Crystal & Symmetry & System & experiment & Theory & Remark & Result \\
\hline
CdMgAs & F$\bar{4}$3m & - & - & PBEsol & - & ρ 5.04 g/cm³; density of states at the Fermi level 0.71 per eV per atom \\
Co$_{3}$ErSi$_{2}$ & Imma & - & - & r2SCAN & - & cell volume per atom 13.1 Å³/atom \\
HfZnF$_{6}$ & C2/m & - & - & r2SCAN & without LO-TO splitting & ω$_{max}$(Γ) 663 cm^-1 \\
BSeF & Amm2 & gap: HSE06, wavelength: 589, thickness: 500 & - & an independent-particle absorption spectrum (PBE, shifted to HSE06's gap) & - & calculated energy of the absorption threshold above the fundamental gap 0.17 eV; polarization-dependent absorption edge shift 2.22 eV; α at λ = 589 nm 0.00 per μm; photovoltaic efficiency limit for an absorber thickness of 500 nm 0.5 % \\
monoclinic silver(I) carbonate & - & - & - & r2SCAN & - & electron effective mass 0.72 m_e \\
thallium hexachlorostannate & Fm$\bar{3}$m & temperature: 600, doping: 21 & - & a constant relaxation time in r2SCAN & - & p-type Seebeck coefficient S (CRTA, p = 10²¹ cm⁻³, T = 600 K) 216 uV/K \\
Cu$_{2}$SmLiP$_{2}$ & P$\bar{3}$m1 & - & - & PBEsol, quasi-harmonic to first order & - & linear thermal expansivity α averaged from 300 K to 1000 K using the PBEsol functional 17.0 ppm/K; average linear thermal expansion coefficient at 300 K (PBEsol) 16.0 ppm/K; thermodynamic Gruneisen parameter γ$_{th}$ from PBEsol at T = 300 K 1.95; isochoric thermal pressure coefficient at 300 K calculated with the PBEsol functional 4.85 MPa/K \\
TiP-type zirconium monoarsenide & P6$_{3}$/mmc & - & - & r2SCAN & - & phonon-limited resistivity at 300 K along the most conductive direction (r2SCAN) 32.29 uOhm cm; r2SCAN electrical resistivity anisotropy ratio (max/min) 1.61; phonon-limited resistivity at 77 K from the Ziman formula (r2SCAN) 5.30 uOhm cm; temperature coefficient of the phonon-limited resistivity at 300 K in r2SCAN 0.366 % per K; Drude scattering time τ at 300 K 15.2 fs; r2SCAN plasma frequency 2.95 eV \\
rock salt zirconium mononitride & - & - & - & r2SCAN+rVV10 & - & transparency bandwidth above the lowest plasmon energy 0.32 eV; width of the photon-energy range with indefinite permittivity 0.00 eV; CIELAB chroma 8; CIE L* 97; color coordinate a* -2; b* component in CIE L*a*b* color space 8 \\
Ba2BiBr & R-3m & - & - & r2SCAN+rVV10 & - & E$_{form}$ -1.70 eV atom⁻¹ \\
ZrCu$_{2}$Cl$_{6}$ & R$\bar{3}$ & - & - & r2SCAN+D4 & - & E$_{form}$ -1.46 eV atom⁻¹ \\
InCsO$_{2}$ & P6$_{3}$/mmc & - & - & r2SCAN & - & net magnetic moment μ 0.00 μ_B/atom \\
B$_{2}$AsS & P$\bar{3}$m1 & - & - & r2SCAN+rVV10 & - & E$_{form}$ -0.16 eV atom⁻¹ \\
Zn$_{3}$Ba$_{2}$As$_{2}$O$_{2}$ & I4/mmm & - & - & r2SCAN & - & cell volume per atom 19.2 Å³/atom \\
CaNaSb & P$\bar{6}$2m & - & - & G0W0 from r2SCAN & - & min. E$_{g}$^dir (G0W0, r2SCAN start) 1.99 eV; minimum direct gap minus fundamental gap from G0W0 on top of r2SCAN 0.01 eV \\
In$_{3}$Au$_{2}$PtMg$_{3}$ & P$\bar{6}$2m & - & - & PBE & - & E$_{form}$ -0.46 eV atom⁻¹ \\
Ti$_{2}$CS & P6$_{3}$/mmc & - & volume = 12.49 Å³/atom (diffraction) & r2SCAN+rVV10 & - & cell volume per atom 12.4 Å³/atom \\
sodium hexafluorogallate & C2/m & - & - & r2SCAN+U & - & net magnetic moment μ 0.00 μ_B/atom \\
CuMgGe & P4/nmm & - & - & r2SCAN & - & electrical resistivity at 300 K 9.0 uOhm cm \\
Cs2Li2ZrPo4 & C2/m & - & - & r2SCAN & - & ρ 6.11 g/cm³; energy relative to competing phases 13 meV per atom; cohesive energy of the solid 3.12 eV atom⁻¹ \\
Pb$_{3}$Zr$_{5}$S & P6$_{3}$/mcm & - & - & isotropic Eliashberg theory in r2SCAN & - & superconducting transition temperature from isotropic Eliashberg theory 0.0 K \\
AlZnSc & Imma & - & - & PBEsol with the coupling to phonons & - & γ 8.35 mJ/(mol K²) \\
SrY3Pt2As4 & R3m & - & - & r2SCAN & - & E$_{form}$ -1.46 eV atom⁻¹ \\
SrBa$_{2}$N$_{3}$H$_{3}$ & I4mm & - & - & r2SCAN & - & E$_{form}$ -0.74 eV atom⁻¹ \\
AlRe$_{2}$Si$_{2}$ & I4/mmm & - & - & isotropic Eliashberg theory in PBEsol & - & superconducting transition temperature from isotropic Eliashberg theory 0.9 K \\
MoTiC$_{2}$ & R$\bar{3}$m & - & - & r2SCAN & - & cell volume per atom 10.2 Å³/atom \\
calcium chloride hydroxide & P6$_{3}$mc & - & - & HSE06 & - & calculated electronic band gap 6.98 eV \\
lithium hexafluoroarsenate(V) & R$\bar{3}$ & - & - & r2SCAN+rVV10 & - & min. optical phonon freq. (Γ point) 126 cm^-1; ω$_{max}$(Γ) with LO–TO splitting 759 cm^-1 \\
CoMgGe & P4/nmm & - & - & PBEsol & - & ρ 5.73 g/cm³; density of states at the Fermi level 0.56 per eV per atom \\
Ga$_{7}$Ca & Fm$\bar{3}$m & wavelength: 633, thickness: 10 & - & PBEsol & - & lowest of the three principal plasma energies 8.09 eV; optical reflectivity at a wavelength of 633 nm 88 %; plasmonic quality factor −ε$_{1}$/ε$_{2}$ at 633 nm 1.93; CIE L* 95; color coordinate a* 0.00; b* component in CIE L*a*b* color space 1 \\
ThOCl2 & P21/m & - & - & HSE06 & - & calculated electronic band gap 5.58 eV \\
Pd$_{2}$Te$_{2}$I & Cmmm & - & - & r2SCAN+rVV10 & - & ρ 7.82 g/cm³; cohesive energy of the solid 3.29 eV atom⁻¹; density of states at the Fermi level 0.529 per eV per atom \\